{"compound": "ZrO2", "space_group": "P42/nmc", "method": "CHGNet 0.3.0 (machine-learned potential)", "volume [Å³/atom]": 12, "experimental value": "volume = 11.16 Å³/atom (diffraction)"}
{"compound": "hafnium silicate (HfSiO4)", "space_group": "P-421m", "method": "GGA-PBEsol", "computed minimum direct band gap [eV]": 3.023}
{"compound": "Pd3Ni5Si8", "space_group": "Pm", "method": "PW91", "density of states N(E) averaged over approximately EF ± 0.4 eV [states/eV per atom]": 0.299}
{"compound": "Ga2B3P5", "space_group": "Imm2", "method": "HSE06@PBE", "computed VBM–CBM gap [eV]": 1.1}
{"compound": "HgZn5Se3Te3", "space_group": "P3m1", "method": "r²SCAN+rVV10", "remark": "doubtful: so small a gap may close between the k-points", "computed VBM–CBM gap [eV]": 0.1}
{"compound": "AuBSe2", "space_group": "P3m1", "system": "-4.5% biaxial strain parallel to (0001)", "method": "PBE+D3(BJ)", "density of states N(E) averaged over approximately EF ± 0.2 eV [states/eV per atom]": 0.205, "strain energy [meV/atom]": 62.14, "avg. in-plane stress (+ = tension) [GPa]": -13.04}
{"compound": "ordered Sn3.5Ge1.5C", "space_group": "P3m1", "method": "GGA-PBE", "heat of formation [eV/atom]": 0.5}
{"compound": "V3TaNb2C6", "space_group": "P-6", "method": "GGA-PBEsol", "volume [Å³/atom]": 11}
{"compound": "Li2WO3", "space_group": "C2/c", "system": "lattice fixed to that of Li2CrO3", "method": "r²SCAN", "density of states N(E) averaged over approximately EF ± 0.4 eV [states/eV per atom]": 0.207}
{"compound": "wurtzite gallium nitride", "system": "+0.8% biaxial strain parallel to (11-20)", "method": "PBE0@PBE", "computed VBM–CBM gap [eV]": 3.7, "experimental value": "unstrained GaN (wurtzite, P63mc): band gap = 3.4 eV (optical)"}
{"compound": "WMoS2Se2", "space_group": "P-6m2", "system": "uniaxially strained by +0.5% along [1-100]", "method": "rev-vdW-DF2", "strain energy [meV/atom]": 0.254, "uniaxial tensile stress (negative in compression) [GPa]": 0.967}
{"compound": "ScInAlN3", "space_group": "P3m1", "method": "LDA", "remark": "without LO-TO splitting", "top zone-centre optical mode [cm⁻¹]": 677}
{"compound": "rubidium cadmium bromide (RbCdBr3)", "space_group": "P63mc", "method": "LDA", "heat of formation [eV/atom]": -1.5, "experimental value": "RbCdBr3 (Pnma): formation enthalpy = -727 kJ/mol (by solution calorimetry)"}
{"compound": "Cu2PI", "space_group": "R-3m", "method": "AM05", "density of states N(E) averaged over approximately EF ± 0.2 eV [states/eV per atom]": 0.530, "mean carrier speed at the Fermi energy [10⁵ m/s]": 6.566}
{"compound": "BaPbRu2O6", "space_group": "I-42m", "method": "HSE", "magnetic moment [μB/atom]": 0.4}
{"compound": "ordered Sc2Se1.5Te1.5", "space_group": "P2/m", "method": "LDA", "remark": "doubtful: the gap is so narrow that the bands may be inverted", "average electron effective mass [m0]": 0.37}